First-principles data

According to r2SCAN with independent particles and HSE06's gap, at 589 nm, behierite (tantalum borate) has a refractive index at 589 nm of 2.13.
Experimentally, LaAlO3 (R-3c) has a refractive index of 2 (at 1240 nm, spectroscopic ellipsometry). According to r2SCAN with independent particles and HSE06's gap, at 589 nm, rhombohedral LaAlO3 (R-3c) has a refractive index at 589 nm of 2.05.
According to r2SCAN with independent particles and HSE06's gap, at 589 nm, monoclinic GaAlO3 (C2/m) has a refractive index at 589 nm of 1.79.
According to r2SCAN with independent particles and HSE06's gap, at 589 nm, ScAcO3 (Imma) has a refractive index at 589 nm of 2.08.